Computed values

DFT (PBE) gives Mn2SSe in R-3m (spins ferromagnetic) a theoretical bandgap energy of 0.0 eV.
PET-OMat-S (machine-learned potential) gives hcp elemental silver (+1.5% isotropic strain within the (0001) plane) (remark: without LO-TO splitting) an ω_max(Γ) of 161 cm⁻¹.
PET-OMAD-S (machine-learned potential) gives Al6Sb5Bi in P-4m2 a polycrystalline shear modulus in the Voigt-Reuss-Hill approximation of 28.28 GPa, a modulus of elasticity (Hill average) of 71.18 GPa, a c11 of 92.09 GPa, a c12 of 19.08 GPa, a c13 of 36.35 GPa and a c33 of 74.53 GPa.
r2SCAN meta-GGA predicts that zincblende mercuric selenide (at p = 1 GPa) (remark: without LO-TO splitting) has an ω_max(Γ) of 121 cm⁻¹. Experimentally, HgSe (F-43m) at ambient pressure has a highest zone-centre phonon of 133 cm⁻¹ (90 K, Raman scattering).
DFT (PBE) predicts that Cs2Se5 in P212121 has a harmonic average of the effective mass of holes over crystal directions of 2.070 m0.
PBE+D3(BJ) gives TiMo2ReS8 in P3m1 (under biaxial strain of +3% in the (0001) plane, other dimensions fixed) a largest single-site spin moment (m_max) of 0.078 μB, an energy difference ΔE with respect to the unstrained lattice of 21.06 meV per atom and an average of the two in-plane principal stresses (tension taken as positive) of 6.246 GPa.
HSE06@PBE predicts that Ru4Ge3C in R3 (uniaxial ε_[0001] = +1.5%, ε⊥ = 0) (remark: doubtful: the step to a band edge, which was taken from another method's bands, may not hold here) has a theoretical bandgap energy of 0.4 eV.
CHGNet 0.3.0+D3(BJ) (machine-learned potential) predicts that Sr2HfTiO6 in P4/mmm (+3% uniaxial strain along [100]) has an average volume per atom of 13 Å³ per atom.
GW (G0W0@PBE) predicts that YGaAl2N4 in P3m1 (uniaxial [0001] strain of -1%) has a theoretical bandgap energy of 3.0 eV.
GFN1-xTB (tight binding) predicts that hexagonal diamond silicon in P63/mmc (uniaxial [0001] strain of +1.6%) has a theoretical bandgap energy of 0.5 eV. Experiment gives unstrained Si (4-layer polytype, P63/mmc) a band gap of 1.2 eV (optical transmission).
HSE06@PBE predicts that a sheet of Mo2Te3S (+1.2% biaxial strain in its plane) (remark: doubtful) has an ionization energy of 4.9 eV.
r2SCAN meta-GGA predicts that Li6GeWS8 in P-42m has a ΔEf of -1.0 eV/atom.
r2SCAN meta-GGA gives Na2NiVF7 in Imma a largest single-site spin moment (m_max) of 1.860 μB.
r2SCAN meta-GGA predicts that titania(B) in C2/m (at p = 2 GPa) has a theoretical bandgap energy of 3.2 eV. In the lab, TiO2 (TiO2 (B), C2/m) shows a band gap of 3.0 eV (n-type).
PET-MAD-S 1.6 (machine-learned potential) gives CdSnSeTe in P4/mmm (remark: without LO-TO splitting) an ω_max(Γ) of 108 cm⁻¹.
r2SCAN meta-GGA gives B1 scandium arsenide an average volume per atom of 21 Å³ per atom. Experimentally, it has a volume of 20.39 Å³/atom (diffraction).